First-principles data

Within GW (G₀W₀@r²SCAN), ScHI2 (P63/mmc) (start: r²SCAN) is found to have a calculated band gap of 3.3 eV.
Within r2SCAN, Mo3Ni3C (Fd-3m) is found to have a bulk modulus of 284 GPa.
Within r2SCAN, Zr3Co (P-3m1) is found to have a bulk modulus of 97 GPa.
Mg2Co3Si (P63/mmc) was studied in r2SCAN, where its largest atomic moment equals 1.64 μB, its magnetisation equals 0.00 T, its size of the spin polarisation at Fermi level equals 0.00 % and its lead of parallel spins over the best other order equals -18 meV per magnetic atom.
C14 Laves phase NbFe2 was studied in r2SCAN, where its energy of the cheapest swap of two unlike atoms equals 0.70 eV.
SrPd3O4 (Pm-3n) was studied in r2SCAN, where its energy of formation equals -1.3 eV/atom.
Within HSE06, BaSrGdBiO6 (P-1) is found to have a calculated least direct gap of 3.78 eV and a calculated band gap with spin-orbit coupling of 3.54 eV.
Ho5Sb4Se (I4/m) was studied in r²SCAN+rVV10, where its density equals 8.35 g/cm³, its energy above competing phases equals 0 meV/atom and its states at Fermi level equals 0.20 per eV per atom.
Within r2SCAN, CoRh2O4 (Fd-3m) (species: O2) is found to have an energy to give off O2 of 2.98 eV per molecule and a mass that the first step gives off as O2 of 13.0 %.
Ca3Au2Bi2 (Cmmm) was studied in r2SCAN, where its shear modulus equals 18 GPa and its Young's modulus equals 49 GPa.
Within HSE06, Sr2Sn (Pnma) is found to have a calculated band gap of 0.5 eV.
The (321) surface of TiW7 (Im-3m) was studied in r2SCAN, where its surface energy equals 3.7 J/m2.
Within r2SCAN, Pt15GaB16 (Cm) is found to have a shear modulus of 67 GPa and a Young's modulus of 180 GPa.
A W atom occupying a vanadium lattice site in LaV3O9 (P21/m) was studied in the study of a defect (r²SCAN, against HSE06's band edges), where its defect's formation energy in mid-gap, under the growth that favours it equals 0.18 eV.
Experiment gives CaSiO3 (P-1) a density of 2.91 g/cm³ (wollastonite, triclinic, approximate, natural mineral). wollastonite (CaSiO3) (P-1) was studied in HSE06, where its calculated least direct gap equals 6.81 eV, its density equals 2.89 g/cm³ and its energy above competing phases equals -26 meV/atom.
Within r²SCAN+rVV10, Mg3TeSe2 (110) (Cmc21) is found to have an ionization energy of 6.4 eV.
Within PBEsol, Sc4Ge2C (I4/mmm) is found to have an energy of formation of -0.8 eV/atom.
The (11-20) surface of ZrSn2 (P6222) was studied in r2SCAN, where its work function equals 3.9 eV.
Within r²SCAN+rVV10, GaGeS3 (P-31m) is found to have a binding energy of a hydrogen-like acceptor of 155.4 meV, an orbital radius of a hydrogen-like acceptor of 3.6 Å, a binding energy of a hydrogen-like donor of 19.3 meV, an orbital radius of a hydrogen-like donor of 30.1 Å and a static permittivity that screens a point charge of 12.7.
PtSeS (P3m1) was studied in HSE06, where its calculated least direct gap equals 1.23 eV.
Y5Re2O12 (C2/m) was studied in r2SCAN (remark: the magnetic order is undecided), where its largest atomic moment equals 0.23 μB, its magnetisation equals 0.05 T and its lead of parallel spins over the best other order equals -4 meV per magnetic atom.
MnFeP2 (110) (Pmc21) (slab: large) was studied in learned potential, on a structure that it relaxed and DFT didn't, where its adsorption energy of O by a learned potential, on a structure that it relaxed and DFT didn't equals 0.377 eV.
Within r²SCAN+rVV10, Hf3SiO8 (C2) (treated as non-magnetic) is found to have a volume of 10 Å³/atom.
Ge3AsP2 (C2/m) was studied in HSE06, where its calculated band gap equals 1.1 eV.
Within r²SCAN+rVV10, Sc2AuZn (100) (P4/mmm) is found to have a surface energy of 1.6 J/m2.
Within r2SCAN, DyIr2Si2 (I4/mmm) (remark: 4f moments left out) is found to have a net moment of 0.0 μB/atom.
Within a search for surface states (r²SCAN+rVV10), Ag2CdSnSe2S2 (C2) is found to have a calculated semilocal surface band gap of 0.40 eV.
Within r²SCAN+rVV10, a neutral O vacancy in BaPb3O4 (P-62c) is found to have a change of the net moment by a vacancy of 0.00 μB.
The H interstitial in MgCdO2 (R-3m) was studied in r2SCAN (remark: may include the filling of a band), where its binding energy of one added H atom equals -1.72 eV.
Within HSE06, ZnSiAsP (I212121) is found to have a volume of 20 Å³/atom.
SrTi2Nb2O6 (P4/mmm) was studied in r2SCAN, where its shear modulus equals 103 GPa and its Young's modulus equals 264 GPa.
When ZnGa2GeN4 (alloy, P63mc) is measured, the band gap is 3.02 eV. ZnGa2GeN4 (Pmn21) was studied in G0W0 with spin-orbit coupling, where its calculated band gap equals 3.4 eV.